Computed values

Cu2TeBr6 in R-3, -1.2% uniaxial strain along [1-100] by HSE06+D3 -> mean distance to the nearest neighbour 2.411 Å, shortest distance from Te to its first shell of neighbours 2.719 Å, longest distance from Te to its first shell of neighbours 2.726 Å
ClHK2S in P21/m by DFT (LDA) -> hole mass (harmonic mean over directions) 1.549 m_e
GaGeMn in P4/nmm, -2.4% biaxial strain in the (100) plane by DFT-r2SCAN -> lattice constant c 5.754 Å, density 7.148 g/cm³, mean distance to the nearest neighbour 2.473 Å, shortest distance from Ga to its first shell of neighbours 2.440 Å, longest distance from Ga to its first shell of neighbours 2.825 Å, strain normal to the (100) plane 1.331 %; vs lab value: unstrained GaGeMn (Cu2Sb type, P4/nmm): a = 3.963, c = 5.895 Å
Be2SeS in Imma by DFT-r2SCAN -> hole mass (harmonic mean over directions) 0.545 m_e
TlMgZnBO3Br2 in R3 by PBE0 -> elastic constant C33 32.72 GPa, elastic constant C44 6.32 GPa, Poisson's ratio (Hill average) 0.330, longitudinal speed of sound in a polycrystal 3.626 km/s, transverse speed of sound in a polycrystal 1.825 km/s, elastic Debye temperature 212.5 K
AlIn2N2P in P3m1 by DFT-r2SCAN -> volume 16.8 Å³ per atom
PdSrZn4 in P-6m2 by DFT-PBEsol -> density of states within about 0.4 eV of the Fermi level 0.487 states/eV per atom, shear modulus (Hill average) 28.95 GPa, Young's modulus (Hill average) 77.15 GPa, highest zone-centre vibration of the computed cell 210.5 cm⁻¹, energy of mixing from SrZn5 and SrPd5 in the P6/mmm structure -118.1 meV/atom, Poisson's ratio (Hill average) 0.332
BiInO3 in Pmc21 by DFT-HSE06 -> formation energy -1.30 eV per atom
Co2PtPdSi2 in P4mm, +0.75% uniaxial strain along [110] by DFT-PBEsol -> volume 12.4 Å³ per atom
BaBi2CaZn in Cmc21 by WC (remark: doubtful: it includes the strain energy of another functional's geometry) -> formation energy -0.74 eV per atom
3R-MoSe2 in R3m, +1% uniaxial strain along [1-100] by GFN1-xTB (tight binding) -> computed band gap 0.96 eV; vs lab value: MoSe2 (3-layer polytype, R3m): optical gap 1.51 eV (nanostructure, 2 layers, photoluminescence)
β-GaSe in P63/mmc, started as P63/mmc by rev-vdW-DF2 (remark: without LO-TO splitting) -> highest zone-center phonon 298 cm⁻¹; vs lab value: highest zone-centre phonon 306.4 cm⁻¹ (hexagonal layered (beta), single crystal, Raman scattering)
Be2CdHgS4 in I-4 by DFT-PBEsol (remark: without LO-TO splitting) -> highest zone-center phonon 542 cm⁻¹
cubic MgO2, +1.5% uniaxial strain along [001] by WC -> computed smallest direct gap 3.771 eV; vs lab value: MgO2 (Pa-3): optical gap 4.41 eV (nanostructure, UV-Vis absorption)
InGa2AlSb4 in P-42m, +2% biaxial strain in the (001) plane, other dimensions held by SevenNet-l3i5 (machine-learned potential) -> energy relative to the unstrained cell 5.733 meV/atom, mean in-plane stress, positive in tension 1.405 GPa
CuInTe2 in I-42d, +5.4% shear strain between [110] and [001] by DFT-PBEsol -> energy relative to the unstrained cell 7.485 meV/atom, shear stress 1.515 GPa